## Ni16Nb6Si7 (Fm-3m)
DFT (r2SCAN) results
volume: 12.0 Å³ per atom

## Zn2BaSi2O7 (Cmcm)
DFT (r2SCAN) results
volume: 14.0 Å³ per atom
observed: Zn2BaSi2O7 (Cmc21): volume = 13.93 Å³/atom (diffraction)

## PtNb (Pmma)
DFT (PBEsol) results
volume: 15.9 Å³ per atom

## Y2PS (R-3m)
r2SCAN+rVV10 results
volume: 21.9 Å³ per atom